Calculated properties

| Compound | Space group | Case | Method | Remark | E$_{vac}$ − E$_F$ [eV] | measured |
|---|---|---|---|---|---|---|
| CuMg$_5$ | - | thin film exposing the (10$\bar{1}$0) face, about 9 Å thick ({11-20} on the underlying hexagonal axes) | TM | - | 3.53 | - |
| Ir$_3$Cr (001) surface | Pmmn, orthorhombic | 9.3 Å film | vdW-DF-C09 | - | 5.19 | - |
| AlRh$_2$Ta (100) surface | I4/mmm, tetragonal | 10.1 Å film | r2SCAN+rVV10 | - | 4.76 | - |
| CuAuV$_4$C$_2$ (11$\bar{2}$0) surface | P$\bar{6}$m2, hexagonal | 7.2 Å film | hybrid DFT (HSE06) | - | 3.90 | - |
| IrV$_5$ (100) surface | Cmmm, orthorhombic | 8.5 Å film | hybrid DFT (HSE06) | - | 4.93 | - |
| Al$_2$NiSr (11$\bar{2}$0) surface | R3m, rhombohedral | 6.3 Å film | vdW-DF3-opt1 | - | 3.45 | - |
| AlFeCrHf (110) surface | F$\bar{4}$3m, cubic | 4.3 Å film | DFT (r2SCAN) | doubtful | 4.01 | - |
| ThSi2-type YSi2 | I41/amd | (110) surface, 11.1 Å film | HISS | - | 3.93 | YSi2 (phase not stated): work function = 3.26 eV |
| Ni2HfGe2 | P4/nmm | (100) surface, 7.5 Å film | DFT (PBEsol) | - | 4.44 | - |
| SnAg$_5$Mg$_4$ (110) surface | P4/mmm, tetragonal | 4.8 Å film | DFT (PBEsol) | - | 3.95 | - |
| Rh$_3$Mn$_2$Ge | - | thin film exposing the (010) face, about 13 Å thick (on the ordered crystal's own axes) | HSEsol | - | 4.60 | - |
| Ni$_3$Pd (10$\bar{1}$0) surface | R$\bar{3}$m, rhombohedral | 5.2 Å film | DFT (PBEsol) | - | 4.87 | - |
| MoSi2-type AlAu$_2$ (100) surface | I4/mmm, tetragonal | 11.7 Å film | MVS | - | 4.49 | - |
| In$_4$Eu (110) surface | C2/m, monoclinic | 8.8 Å film | DFT (PBEsol) | - | 3.70 | - |
| cobalt (Co) | P6/mmm, hexagonal | (0001) slab, 8.8 Å film | DFT (PBEsol) | - | 4.96 | Co (hcp, P63/mmc): work function = 5.1 eV ((0001) face, 300 K, photoemission) |
| Y$_2$CaO$_2$ (100) surface | I4/mmm, tetragonal | 7.8 Å film | hybrid DFT (HSE06) | - | 2.74 | - |
| AlCu$_2$Ba | - | thin film exposing the (11$\bar{2}$0) face, about 13 Å thick (on the ordered crystal's own axes), with Sr for the outermost Ba | WC | - | 3.11 | - |
| Rh7In3 | C2/m | (110) surface, 7.7 Å film | DFT (PBEsol) | - | 4.76 | - |
| Ca3Zn | Pnma | (100) surface, 3.9 Å film | DFT (PBEsol) | - | 2.46 | - |
| InCuRhZr (110) surface | F$\bar{4}$3m, cubic | 9.1 Å film | WC | - | 3.71 | - |
| V$_2$Al$_2$O$_7$ (001) surface | C2/c, monoclinic | 9.7 Å film | DFT (PBEsol) | - | 4.96 | - |
| Al$_3$ZnRu$_2$ (101) surface | P4/mmm, tetragonal | 11.7 Å film | HISS+SOC | - | 3.77 | - |
| Nb$_{10}$Ta (001) surface | C2/m, monoclinic | 14.1 Å film | DFT (r2SCAN) | - | 3.62 | - |
| Ni$_2$CoIrSc$_4$ (11$\bar{2}$0) surface | R$\bar{3}$m, rhombohedral | 8.9 Å film | hybrid DFT (HSE06) | - | 3.77 | - |
| HfTa2Ge2 | P4/mbm | (100) surface, 3.5 Å film | DFT-LDA | - | 4.76 | - |
| BaPdGe3 | I4mm | (100) surface, 6.8 Å film | DFT (r2SCAN) | - | 3.61 | - |
| NiRh$_4$ (001) surface | Immm, orthorhombic | 19.7 Å film | DFT (r2SCAN) | - | 4.72 | - |
| MnFeAl | P4/nmm | (100) surface, 7.0 Å film | DFT (r2SCAN) | - | 3.64 | - |
| Y2IrIn | P4/mmm | (110) surface, 12.1 Å film | r2SCAN+SOC | - | 3.53 | - |
| InPdPtLa (10$\bar{1}$0) surface | P6$_3$mc, hexagonal | 4.0 Å film | r2SCAN+SOC | - | 3.15 | - |
| Ru$_2$Mo (110) surface | C2/m, monoclinic | 7.8 Å film | DFT (r2SCAN) | - | 4.06 | - |
| CuSc$_4$Mg$_3$ (110) surface | P4/mmm, tetragonal | 9.2 Å film | DFT (PBEsol) | - | 3.55 | - |